Simulation summary

formula; symmetry; method; atomic volume [Å^3/atom]; measured
trigonal W2MoTe2Se4; P3m1, #156; r2SCAN+rVV10; 22.9; -
monoclinic Tl4O3; P21/m, #11; r2SCAN+rVV10; 19.3; -
CaAu2F8; I422; r²SCAN; 15.1; -
monoclinic CaAg2GaF8; P2/m, #10; r²SCAN; 14.4; -
MgAs2; I4122; r²SCAN; 24.2; -
CrSiF6; P-1; r2SCAN+U; 11.7; -
CaCN2; R-3m; r²SCAN; 14.5; volume = 14.54 Å³/atom (diffraction)
tetragonal AgMgPO4; I-4, #82; r²SCAN; 14.4; -